DFT results

formula; symmetry; case; method; remark; result; expt.
SrMgCd₂Zn₂; P3̄m1, trigonal; -; PET-OMAD-S (machine-learned potential); -; frequency of the lowest Γ-point optical mode (negative values denote imaginary frequencies) 60.47 1/cm; -
SrCaOTe; P6₃mc, hexagonal; -; HISS; -; computed energy gap 2.6 eV; -
CoNiCuGa₂; P3m1, trigonal; -; DFT-LDA; -; computed energy gap 0.0 eV; -
W₂TaVC₂; Cm, monoclinic; -; AM05; -; volume 12 A^3/atom; -
MgLaAg₂Ga₂; P3̄m1, trigonal; -; r2SCAN+D3(BJ); -; volume 21 A^3/atom; -
Ba₂MgCdZn₂Se₆; C2/m, monoclinic; -; PET-OMat-S (machine-learned potential); -; frequency of the lowest Γ-point optical mode (negative values denote imaginary frequencies) 28.91 1/cm; -
SnPb₃S₃Se; Pmmm, orthorhombic; -; HISS+SOC; -; volume 26 A^3/atom; -
AlIn3O6; R3; -; r2SCAN meta-GGA; -; "density 6.735 g cm⁻³; mean nearest-neighbour distance 1.994 angstrom; cell parameter a 5.327 angstrom; unit-cell edge length c 14.07 angstrom; mean distance between the aluminum site and the 6 closest atoms 1.948 angstrom"; -
ZrTa₃Ge₄Te₄; I4mm, tetragonal; -; rVV10; -; bulk elastic modulus 51 GPa; -
Ge₄SnSSe₄; R3m, rhombohedral; uniaxial strain ε = +0.75% along [11̄00]; DFT (PBEsol); -; volume 22 A^3/atom; -
LuInTa₂O₈; Cm, monoclinic; -; r2SCAN meta-GGA; -; "frequency of the lowest Γ-point optical mode (negative values denote imaginary frequencies) 60.55 1/cm; mean electronic dielectric constant ε∞ 3.888; direction-averaged n(0) 1.972"; -
Ta₃W₅; Pmm2, orthorhombic; -; r2SCAN meta-GGA; -; volume 17 A^3/atom; -
CdBiSbF₈; Cm, monoclinic; -; rVV10; -; volume 16 A^3/atom; -
AlGa₂Ge; P4/mmm, tetragonal; -; PBEsol+D3(BJ); -; D(E) averaged from about 0.2 eV below to about 0.2 eV above EF 0.369 states/eV per atom; -
Fe3CoNi2; Pmmm; -; AM05; doubtful: it includes the strain energy of another functional's geometry; formation enthalpy 0.0 eV per atom; -
orthorhombic hydrogen chloride; -; at a pressure of 1 GPa; r2SCAN+D4; -; volume 17 A^3/atom; HCl (Cmc21) at ambient pressure: volume 19.77 Å³/atom (diffraction)
TlHfS2Cl; P21/m; -1.5% uniaxial strain along [010]; DFT (PBEsol); doubtful; static dielectric constant κ 24; -
Ir₂Cu₂Pt; C2/m, monoclinic; -; DFT-LDA; -; computed energy gap 0.0 eV; -
CaRu₂P₂; I4/mmm, tetragonal; using the CaCo₂P₂ cell parameters; HSE06 hybrid DFT; -; D(E) averaged from about 0.2 eV below to about 0.2 eV above EF 0.219 states/eV per atom; -
KNaLi2Be4Sb3P; Cm; -; r2SCAN meta-GGA; doubtful: this method may have relaxed the cell to another structure than the given one; mean electronic dielectric constant ε∞ 8.650; -
Mg₃ZnO₄; Pmm2, orthorhombic; (001) plane strained biaxially by +3%, remaining dimensions unchanged; DFT (PBEsol); -; computed minimum direct band gap 2.459 eV; -
LiSnGaF₆; P312, trigonal; -; r2SCAN meta-GGA; without LO-TO splitting; ω_max(Γ) 533 1/cm; -
RuPt₃; P4/mmm, tetragonal; -; N12-SX; -; computed energy gap 0.0 eV; -
Li₄CuNBrCl; Imm2, orthorhombic; -0.5% equibiaxial strain in (010); r2SCAN meta-GGA; -; computed minimum direct band gap 1.450 eV; -